Simulation summary

r2SCAN+rVV10 gives a (100) slab of Ni₂CaO₅ (space group No. 59) (7.2 Å thin film) a maximum spin magnetic moment on a single atom of 0.696 Bohr magnetons. PBEsol+U predicts that ilmenite TiNiO₃ (remark: not the ground state) has a maximum spin magnetic moment on a single atom of 1.783 Bohr magnetons. In the lab, it shows an ordered moment of 2.25 μB (powder, for Ni, neutron diffraction). optB86b-vdW+U gives VCl₃ (space group No. 162) a maximum spin magnetic moment on a single atom of 1.928 Bohr magnetons. r²SCAN predicts that FeW₃S₄ (space group No. 2) has a maximum spin magnetic moment on a single atom of 3.335 Bohr magnetons. PBEsol gives Zn2PbMnO6 (space group R3) a maximum spin magnetic moment on a single atom of 2.673 Bohr magnetons, a MAE (positive for easy axis) of 0.002 meV/atom, a MCA energy density (+ easy axis, − easy plane) of 0.022 MJ/m³ and an orbital magnetic moment μ_L of the most magnetic species of -0.026 Bohr magnetons. r2SCAN+D4 gives Bi substituting for Mg (site 2 of 2) in MgS (space group Pmmn) (1 in 24) (remark: doubtful: the result may have an error that comes from the set-up or the analysis) a maximum spin magnetic moment on a single atom of 0.308 Bohr magnetons. PBEsol+D3 predicts that a sheet of CuSO4 (space group P21/m) (3 layers) (remark: not the ground state) has a maximum spin magnetic moment on a single atom of 0.001 Bohr magnetons. PBEsol+U predicts that Ca2VMnO7 (space group Cm) has a maximum spin magnetic moment on a single atom of 1.775 Bohr magnetons.